Calculated properties

According to PBE0, InAl3O6 (R3) (on the lattice of GaAl3O6) has a calculated E_gap of 6.53 eV. According to TPSS, a nanosheet of ordered W₀.₅Mo₀.₅S₂ (+3% in-plane uniaxial strain perpendicular to the shortest lattice vector) has a calculated E_gap of 1.64 eV. At the DFT-LDA level, ordered In₀.₇₅Ga₀.₂₅P (Cm, No. 8) ((001) biaxial strain, ε_∥ = +1.5%, ε_⊥ = 0) (remark: doubtful: the gap is so narrow that the bands may be crossed or inverted) shows a calculated E_gap of 0.10 eV. Experimentally, In0.75Ga0.25P (P63mc) has a band gap of 1.6 eV (nanostructure, 10 K, photoluminescence assigned to band-to-band emission). According to r2SCAN meta-GGA, In₂AlSb₃ (I4̄m2, No. 119) has a calculated E_gap of 0.70 eV. According to PBEsol0, LuOCl (P4/nmm) has a calculated E_gap of 7.28 eV. According to r2SCAN meta-GGA, L12 TiZn₃ (Pm3̄m, No. 221) (+2% axial strain in the [110] direction) has a calculated E_gap of 0.00 eV. At the WC level, KNaVNbO₆ (Pmmm, No. 47) shows a calculated E_gap of 0.50 eV. According to LAK, PbGe (P6₃mc, No. 186) (+1.5% isotropic strain within the (112̄0) plane) has a calculated E_gap of 0.00 eV. According to DFT (PBEsol), Ta2W2Mo3 (C2/m) has a calculated E_gap of 0.00 eV. According to DFT (PBEsol), cubic double perovskite Ba₂CaReO₆ (external pressure of 3 GPa) has a calculated E_gap of 0.00 eV. At the DFT (PBE) level, Nb₄Co₇Cu (P2/m, No. 10) (+1% axial strain in the [001] direction) shows a calculated E_gap of 0.00 eV. According to mBJ, SnGe₂SiO₈ (Imm2, No. 44) (external pressure of 4 GPa) has a calculated E_gap of 3.84 eV. According to DFT (PBEsol), HfW₂TiO₈ (Pm, No. 6) (-3% axial strain along [010] at fixed cross-section) has a calculated E_gap of 0.00 eV. According to DFT (PBE), InAlO₃ (Cm, No. 8) (constrained to the ScAlO₃ lattice) has a calculated E_gap of 1.79 eV. At the DFT-LDA level, CaF2-type CoSi₂ (+2.4% axial strain along [111] at fixed cross-section) shows a calculated E_gap of 0.00 eV. At the LAK level, ScPb₂PS₆ (Fm3̄m, No. 225) shows a calculated E_gap of 0.00 eV.